DFT results

Calculations on CdZn5S6 (Cm) with MVS yield a calculated largest E$_g$ near the Fermi energy of 2.996 eV and a calculated HOMO-LUMO gap of 2.996 eV.

Calculations on Te substituting for Ta in trirutile-type MgTa$_2$O$_6$ (substitution level 1/8) with HSE06 (remark: doubtful: the run may have ended in a false, metastable or unconverged electronic or spin state) yield a calculated largest E$_g$ near the Fermi energy of 2.265 eV, a calculated HOMO-LUMO gap of 0.000 eV, a net spin magnetisation per cell of 0.000 Bohr magnetons and a largest single-site spin moment (m$_{max}$) of 0.000 Bohr magnetons. In the lab, MgTa2O6 (P42/mnm) shows an optical gap of 4.28 eV (at an unstated temperature, from the absorption edge in transmission, on a single crystal).

Calculations on ZrSn$_2$O$_6$ (P-31m) with DD-PBE0 yield a calculated largest E$_g$ near the Fermi energy of 5.566 eV and a calculated HOMO-LUMO gap of 5.566 eV.

Calculations on RuPb$_3$O$_6$ (Cmc2$_1$) with HSE06 yield a calculated largest E$_g$ near the Fermi energy of 1.590 eV, a calculated HOMO-LUMO gap of 1.590 eV and a largest single-site spin moment (m$_{max}$) of 0.918 Bohr magnetons.

Calculations on C substituting for Ge in GeSi5 (P2) (1 in 8) with PBEsol yield a calculated largest E$_g$ near the Fermi energy of 0.326 eV and a calculated HOMO-LUMO gap of 0.326 eV.

With PBEsol0, we obtain for Ge$_4$SeTe$_3$ (Cm) a calculated largest E$_g$ near the Fermi energy of 1.289 eV and a calculated HOMO-LUMO gap of 1.289 eV.

Calculations on Rb substituting for K in KBS$_2$ (R-3c) (substitution level 1/6) with LDA yield a calculated largest E$_g$ near the Fermi energy of 2.660 eV and a calculated HOMO-LUMO gap of 2.660 eV.

With HSE06, we obtain for Cl substituting for Br in RbMgSbBr$_6$ (P312) (Cl doping level: 5.56%) a calculated largest E$_g$ near the Fermi energy of 3.797 eV and a calculated HOMO-LUMO gap of 3.797 eV.

With r²SCAN+rVV10, we obtain for SiO$_2$ (P2$_1$2$_1$2$_1$) a calculated largest E$_g$ near the Fermi energy of 6.215 eV and a calculated HOMO-LUMO gap of 6.215 eV. Measurements on SiO2 (amorphous, fused silica) find a band gap of 9.0 eV (298 K).

With TPSSh, we obtain for Ag substituting for Sr in SrWO$_4$ (C2/c) (substitution level 1/4) a calculated largest E$_g$ near the Fermi energy of 3.697 eV, a calculated HOMO-LUMO gap of 1.026 eV, a net spin magnetisation per cell of 1 Bohr magnetons and a largest single-site spin moment (m$_{max}$) of 0.456 Bohr magnetons.

Calculations on a sheet of ZrMoSe4 with r²SCAN yield a calculated largest E$_g$ near the Fermi energy of 0.372 eV and a calculated HOMO-LUMO gap of 0.372 eV.

Calculations on InGa5AlSb7 (Cm) (far pair) with HSE06 yield a calculated largest E$_g$ near the Fermi energy of 0.737 eV, a calculated HOMO-LUMO gap of 0.737 eV and an energy of the pair relative to the two isolated defects of -0.018 eV.

With MS0, we obtain for an ultrathin sheet of SrO$_4$Cl$_2$ a calculated largest E$_g$ near the Fermi energy of 3.689 eV and a calculated HOMO-LUMO gap of 3.689 eV.

Calculations on ScInGaN$_3$ (Cm) with HSE06 yield a calculated largest E$_g$ near the Fermi energy of 2.485 eV and a calculated HOMO-LUMO gap of 2.485 eV.

With HISS, we obtain for As substituting for Se in Ag$_2$CdSiS$_3$Se (Cm) (substitution level 1/4) (remark: doubtful) a calculated largest E$_g$ near the Fermi energy of 1.276 eV.

With r²SCAN+rVV10, we obtain for Ga substituting for Cd in CdCrF$_6$ (R-3) (substitution level 1/4) a calculated largest E$_g$ near the Fermi energy of 1.308 eV and a calculated HOMO-LUMO gap of 0.000 eV.